First-principles data

Formula	Symmetry	System	measured	Method	Calculated lowest direct band-gap energy E_dir [eV]
rock salt CsI	-	(110) facet, film thickness 16.7 Å	bulk CsI (Pm-3m): band gap 6.2 eV	HSE06@PBE	4.330
1T-HfSe2	P-3m1	isolated sheet, number of layers: 2	bulk HfSe2 (1T, P-3m1): smallest direct gap 2.02 eV (reflectivity)	PBE0@PBE	3.060
SnGeO4	P21/c	(010) surface, 9.4 Å film	-	PBE0@PBE	3.777
hexagonal CdS	P6_3/mmc	-	CdS (wurtzite, P63mc): band gap 2.42 eV (at Γ)	HSE06@PBE	1.496
monoclinic ScInO3	C2/m	(001) facet, film thickness 6.6 Å	-	GLLB-SC	5.536
monoclinic Ag3KSe2	C2/m	(110) facet, film thickness 8.5 Å	-	SCAN	2.352
rhombohedral ordered In0.4Ga0.6As	R3m	(11-20) facet, film thickness 4.1 Å	In0.4Ga0.6As (alloy, F-43m): band gap 0.9 eV (polycrystal, direct, n-type, extrapolated to 0 K, optical absorption)	DFT (PBE)	1.756
monoclinic Hg3S2Se	Cm	(010) facet, film thickness 6.3 Å	-	DFT (PBEsol)	0.815